| formula | symmetry | method | remark | result | measured |
|---|---|---|---|---|---|
| Ti$_5$ZnIn$_3$ intermetallic | P6$_3$/mcm | PBE | - | max. atomic moment 0.40 Bohr magnetons; saturation magnetisation μ_0M_s 0.00 T; absolute value of the spin polarization at E$_F$ 0.0 %; ferromagnetic stabilization energy relative to the lowest competing magnetic order -4 meV per magnetic atom | - |
| IrF4 | Fdd2 | PBE | - | max. atomic moment 0.44 Bohr magnetons; saturation magnetisation μ_0M_s 0.17 T; absolute value of the spin polarization at E$_F$ 100 %; ferromagnetic stabilization energy relative to the lowest competing magnetic order 20 meV per magnetic atom | - |
| MnFe$_2$Co$_3$ intermetallic | P-3m1 | r2SCAN | - | max. atomic moment 3.26 Bohr magnetons; saturation magnetisation μ_0M_s 2.37 T; absolute value of the spin polarization at E$_F$ 78 %; ferromagnetic stabilization energy relative to the lowest competing magnetic order 210 meV per magnetic atom | - |
| LiFeSiO$_4$ | Pna2$_1$ | r²SCAN+U | - | max. atomic moment 3.84 Bohr magnetons; saturation magnetisation μ_0M_s 0.00 T; ferromagnetic stabilization energy relative to the lowest competing magnetic order -7 meV per magnetic atom | - |
| Mn3VO6 | Ia-3 | r²SCAN+U | - | max. atomic moment 3.50 Bohr magnetons; saturation magnetisation μ_0M_s 1.54 T; absolute value of the spin polarization at E$_F$ 100 %; ferromagnetic stabilization energy relative to the lowest competing magnetic order 9.1 meV per magnetic atom | - |
| AmBO3 | Pnma | r²SCAN+rVV10 | - | max. atomic moment 5.51 Bohr magnetons; saturation magnetisation μ_0M_s 0.00 T; ferromagnetic stabilization energy relative to the lowest competing magnetic order -3 meV per magnetic atom | - |
| NaEu$_2$ReH$_6$ (sodium europium rhenium hydride) | Fm-3m | r2SCAN | - | max. atomic moment 6.81 Bohr magnetons; saturation magnetisation μ_0M_s 1.40 T; ferromagnetic stabilization energy relative to the lowest competing magnetic order 15 meV per magnetic atom | - |
| U$_2$B$_2$N | P-6m2 | r2SCAN | - | max. atomic moment 1.13 Bohr magnetons; saturation magnetisation μ_0M_s 0.53 T; absolute value of the spin polarization at E$_F$ 49 %; ferromagnetic stabilization energy relative to the lowest competing magnetic order 5 meV per magnetic atom | - |
| CeAgSi (cerium silver silicide) | P6$_3$mc | r2SCAN | - | max. atomic moment 1.00 Bohr magnetons; saturation magnetisation μ_0M_s 0.17 T; absolute value of the spin polarization at E$_F$ 60 %; ferromagnetic stabilization energy relative to the lowest competing magnetic order 0.0 meV per magnetic atom | - |
| Cr$_4$OS$_5$ | C2 | r2SCAN | - | max. atomic moment 2.49 Bohr magnetons; saturation magnetisation μ_0M_s 0.00 T; ferromagnetic stabilization energy relative to the lowest competing magnetic order -25 meV per magnetic atom | - |
| V$_2$SbO$_6$ | P4$_2$/mnm | r²SCAN+U | the magnetic order is undecided | max. atomic moment 1.46 Bohr magnetons; saturation magnetisation μ_0M_s 0.00 T; ferromagnetic stabilization energy relative to the lowest competing magnetic order -1 meV per magnetic atom | - |
| YbMn$_2$Sb$_2$ (ytterbium manganese antimonide) | P-3m1 | r²SCAN+rVV10 | - | max. atomic moment 4.18 Bohr magnetons; saturation magnetisation μ_0M_s 0.00 T; absolute value of the spin polarization at E$_F$ 0.0 % | ordered moment = 3.6 μB (trigonal CaAl2Si2-type, for Mn, neutron diffraction) |
| MgFeGe2 | Cmcm | r2SCAN | - | max. atomic moment 1.61 Bohr magnetons; saturation magnetisation μ_0M_s 0.00 T; absolute value of the spin polarization at E$_F$ 0.0 %; ferromagnetic stabilization energy relative to the lowest competing magnetic order -31 meV per magnetic atom | - |
| Mg$_2$Ni$_3$Ga intermetallic | P-3m1 | r2SCAN | - | max. atomic moment 0.33 Bohr magnetons; saturation magnetisation μ_0M_s 0.13 T; absolute value of the spin polarization at E$_F$ 36 %; ferromagnetic stabilization energy relative to the lowest competing magnetic order 3 meV per magnetic atom | - |
| Sr$_3$CoO$_5$ (strontium cobalt oxide) | P6$_3$ | r2SCAN | the magnetic order is undecided | max. atomic moment 2.93 Bohr magnetons; saturation magnetisation μ_0M_s 0.00 T; ferromagnetic stabilization energy relative to the lowest competing magnetic order -1 meV per magnetic atom | - |
| NiCoGeO$_4$ | Imma | PBE | - | max. atomic moment 2.46 Bohr magnetons; saturation magnetisation μ_0M_s 0.00 T; ferromagnetic stabilization energy relative to the lowest competing magnetic order -9 meV per magnetic atom | - |
| LiMnBO3 | Cc | r²SCAN+U | - | max. atomic moment 4.03 Bohr magnetons; saturation magnetisation μ_0M_s 0.00 T; ferromagnetic stabilization energy relative to the lowest competing magnetic order -31 meV per magnetic atom | - |
| Co$_3$CuN (cobalt copper nitride) | Pm-3m | r2SCAN | - | max. atomic moment 1.57 Bohr magnetons; saturation magnetisation μ_0M_s 1.11 T; absolute value of the spin polarization at E$_F$ 50 %; ferromagnetic stabilization energy relative to the lowest competing magnetic order 78 meV per magnetic atom | - |
| Cs$_3$CoCl$_5$ (cesium cobalt chloride) | I4/mcm | r²SCAN+rVV10 | the magnetic order is undecided | max. atomic moment 2.48 Bohr magnetons; saturation magnetisation μ_0M_s 0.12 T; ferromagnetic stabilization energy relative to the lowest competing magnetic order 0.0 meV per magnetic atom | ordered moment = 3.2 μB (tetragonal, for Co, neutron diffraction) |
| LiLaMnGe$_2$ (lithium lanthanum manganese germanide) | I-4m2 | r2SCAN | - | max. atomic moment 3.85 Bohr magnetons; saturation magnetisation μ_0M_s 0.47 T; absolute value of the spin polarization at E$_F$ 44 %; ferromagnetic stabilization energy relative to the lowest competing magnetic order 48 meV per magnetic atom | - |
| Fe$_4$(OH)$_3$Br$_5$ | P1 | r2SCAN | the magnetic order is undecided | max. atomic moment 3.39 Bohr magnetons; saturation magnetisation μ_0M_s 0.35 T; ferromagnetic stabilization energy relative to the lowest competing magnetic order -2 meV per magnetic atom | - |
| NH$_4$Cu$_2$F$_5$ | Cc | HSE06 | - | max. atomic moment 0.83 Bohr magnetons; saturation magnetisation μ_0M_s 0.00 T | - |
| Cs2TiCl4 | Cmcm | r2SCAN | - | max. atomic moment 1.32 Bohr magnetons; saturation magnetisation μ_0M_s 0.00 T | - |
| Lu$_2$CoHfO$_6$ (lutetium cobalt hafnium oxide) | P2$_1$/c | r²SCAN+U | the magnetic order is undecided | max. atomic moment 2.60 Bohr magnetons; saturation magnetisation μ_0M_s 0.29 T; ferromagnetic stabilization energy relative to the lowest competing magnetic order 0.0 meV per magnetic atom | - |